Computed values

[r2SCAN] Mn2OCl2 (space group Fdd2, No. 43): magnetization M = 0.0 μB per atom
[r2SCAN] WTaLiO6 (space group R3, No. 146): magnetization M = 0.0 μB per atom
[r2SCAN] C14 Laves phase Mg2Ba: magnetization M = 0.0 μB per atom
[r2SCAN] ScNaS2 (space group I4_1/amd, No. 141): magnetization M = 0.0 μB per atom
[r2SCAN] GdScF6 (space group Fm-3m) (remark: the magnetic order is undecided): magnetization M = 0.9 μB per atom
[PBE] BiNa3O4 (space group C2/c, No. 15): magnetization M = 0.0 μB per atom
[r2SCANh] BiON3 (space group P4/nmm, No. 129): magnetization M = 0.0 μB per atom
[r2SCAN] Ta3NaO6 (space group Immm, No. 71): magnetization M = 0.0 μB per atom
[PBE] LaKGeS4 (space group P2_1, No. 4): magnetization M = 0.0 μB per atom
[r2SCAN] V2CoO6 (space group P2_1/c, No. 14): magnetization M = 0.0 μB per atom [expt.: V2CoO6 (P-1): saturation moment per atom = 0.3556 μB (single crystal, in a saturating field, magnetisation)]
[HSE06] LiYBe2F8 (space group I-4m2): magnetization M = 0.0 μB per atom
[r2SCAN] TlYNa2 (space group Fm-3m, No. 225): magnetization M = 0.0 μB per atom
[PBE0] elpasolite InKCs2F6 (space group Fm-3m, No. 225): magnetization M = 0.0 μB per atom
[r2SCAN+rVV10] Gd8C4Br3 (space group R-3m): magnetization M = 0.0 μB per atom
[r2SCAN+U] RhMn2GeO6 (space group R3, No. 146): magnetization M = 0.9 μB per atom
[r2SCAN+rVV10] ThCuTlTe3 (space group Cmcm, No. 63): magnetization M = 0.0 μB per atom
[r2SCAN+rVV10] As3PTeS4 (space group P-1, No. 2): magnetization M = 0.0 μB per atom
[r2SCAN+U] NiBaRbO3 (space group Cmce, No. 64): magnetization M = 0.0 μB per atom
[r2SCAN] TaHfN3 (space group R3c, No. 161): magnetization M = 0.0 μB per atom